{"formula": "CaPr₂S₃", "sg": "P-3m1", "xc": "PET-OMat-S (machine-learned potential)", "formation energy [eV/atom]": -2.1}
{"formula": "BIn₂NSb₂", "sg": "Cm", "xc": "PET-OMat-S (machine-learned potential)", "min. optical phonon freq. at Γ (imag. as negative) [cm^-1]": 52.81}
{"formula": "ordered RbSe₀.₇₅S₀.₂₅", "sg": "P3m1", "xc": "DFT (PBEsol)", "elastic stiffness coefficient c13 [GPa]": 7.62, "elastic stiffness coefficient c33 [GPa]": 14.23, "elastic stiffness coefficient c44 [GPa]": 9.23, "VRH Poisson's ratio": 0.260, "longitudinal sound velocity v_l (polycrystalline) [km s⁻¹]": 2.670, "v_t (polycrystal) [km s⁻¹]": 1.520}
{"formula": "H₂HfSe", "sg": "I4mm", "xc": "PET-OMat-S (machine-learned potential)", "remark": "without LO-TO splitting", "ω_max(Γ) [cm^-1]": 1639}
{"formula": "BeSe", "sg": "P42/mnm", "case": "+1% uniaxial strain along [001]", "xc": "r2SCAN meta-GGA", "strain averaged over the two transverse directions [%]": -0.260}
{"formula": "BaN₂Ti", "sg": "P4/nmm", "xc": "HSE06 hybrid DFT", "calculated band-gap energy [eV]": 1.7}
{"formula": "Na2PbCdCl6", "sg": "R3", "case": "+1% uniaxial strain along [1-100]", "xc": "GW (G₀W₀@HSE06)", "calculated lowest direct bandgap [eV]": 6.123}
{"formula": "GaInK₂S₄", "sg": "I-4", "xc": "SCAN", "calculated lowest direct bandgap [eV]": 2.686}
{"formula": "InN₄Sc₂Y", "sg": "P4mm", "xc": "WC", "m_h* (harmonic average over directions) [m_e]": 0.366}
{"formula": "MnW₃", "sg": "Fm-3m", "xc": "HSE06 hybrid DFT", "magnetic moment per atom [Bohr magnetons per atom]": 0.5}
{"formula": "SrPbSe2", "sg": "C2/m", "case": "on the lattice of SrSnSe2", "xc": "HSE06 hybrid DFT", "calculated lowest direct bandgap [eV]": 1.310}
{"formula": "AgCaSe₄SrY", "sg": "P2/m", "xc": "PBE0", "calculated band-gap energy [eV]": 2.5}
{"formula": "Al₃AsInSb₃", "sg": "P3m1", "xc": "HSE12", "calculated band-gap energy [eV]": 0.5}
{"formula": "Ge₂V", "sg": "Fddd", "xc": "r2SCAN meta-GGA", "formation energy [eV/atom]": -0.1}
{"formula": "Rb2MoOBr5", "sg": "I4mm", "xc": "DFT (PBEsol)", "remark": "doubtful", "electron effective mass m* [m_e]": 1.26}
{"formula": "GaNi₂Ti₃", "sg": "P4/mmm", "xc": "MS-B86bl", "formation energy [eV/atom]": -0.4}
{"formula": "AgCl₆CsFrGa", "sg": "F-43m", "xc": "PBEsol+SOC", "bulk modulus B [GPa]": 34}
{"formula": "SrZn3O4", "sg": "Pm-3m", "xc": "OFR2", "N(E) within ~0.2 eV of E_F [states/eV per atom]": 0.167}
{"formula": "AgNi₄Sn", "sg": "F-43m", "case": "at the lattice parameters of AgCu₄Sn", "xc": "DFT (PBEsol)", "⟨d_NN⟩ [Å]": 2.592, "⟨d⟩ from the Ni site to its 6 NNs [Å]": 2.453}
{"formula": "C₃GeNbSi₂Sn", "sg": "Cm", "xc": "DFT (PBEsol)", "bulk modulus B [GPa]": 135}
{"formula": "wurtzite GaN", "sg": "P63mc", "case": "+3% shear strain between [0001] and [1-100]", "xc": "HSE06 hybrid DFT", "calculated lowest direct bandgap [eV]": 3.120, "experiment": "unstrained GaN (wurtzite, P63mc): band gap 3.51 eV (2 K)"}
{"formula": "HgMn₃Te₄", "sg": "P1", "xc": "PBEsol+DMFT", "maximum dynamically screened moment of a d shell in the paramagnetic state [μ_B]": 4.809, "instantaneous d-shell moment (maximum over sites) [μ_B]": 4.829}
{"formula": "Ni3InSn2", "sg": "P6/mmm", "case": "+1.5% biaxial strain in the (0001) plane", "xc": "PET-OMat-S (machine-learned potential)", "E_strain [meV per atom]": 5.034, "mean in-plane stress (negative in compression) [GPa]": 2.912}
{"formula": "Bi₂PdPt₂", "sg": "R-3m", "case": "-1% equibiaxial strain in (0001)", "xc": "r2SCAN meta-GGA", "remark": "without LO-TO splitting", "ω_max(Γ) [cm^-1]": 152}
{"formula": "ordered Hf₀.₅Zr₀.₅C", "sg": "P4/mmm", "xc": "vdW-DF-cx", "N(E) within ~0.4 eV of E_F [states/eV per atom]": 0.150}
{"formula": "Ge₂MoTi₂", "sg": "C2/m", "xc": "PET-MAD-S 1.6 (machine-learned potential)", "remark": "doubtful: the cell is unstable against strain in DFT", "bulk modulus B [GPa]": 132}
{"formula": "Co₃Fe₆Ge₂Si", "sg": "C2/m", "xc": "r2SCAN+rVV10", "magnetic moment per atom [Bohr magnetons per atom]": 1.7}
{"formula": "HfMoSn", "sg": "I4/mmm", "xc": "BLYP", "N(E) within ~0.2 eV of E_F [states/eV per atom]": 0.806}
{"formula": "Cu3AsSeS3", "sg": "R3m", "xc": "DFT (PBEsol)", "longitudinal sound velocity v_l (polycrystalline) [km s⁻¹]": 4.822, "v_t (polycrystal) [km s⁻¹]": 2.254, "Debye temperature from elastic constants [K]": 285.2}
{"formula": "CuGaZr", "sg": "P-6m2", "xc": "WC", "N(E) within ~0.4 eV of E_F [states/eV per atom]": 0.477}
{"formula": "CuNiP₂Sr₂", "sg": "P-6m2", "xc": "r2SCAN meta-GGA", "unit cell dimension a [Å]": 3.991, "c [Å]": 8.810, "density ρ [g/cm3]": 4.912, "⟨d_NN⟩ [Å]": 2.592}
{"formula": "As₂GeTe₄", "sg": "R-3m", "xc": "rVV10", "remark": "without LO-TO splitting", "ω_max(Γ) [cm^-1]": 180}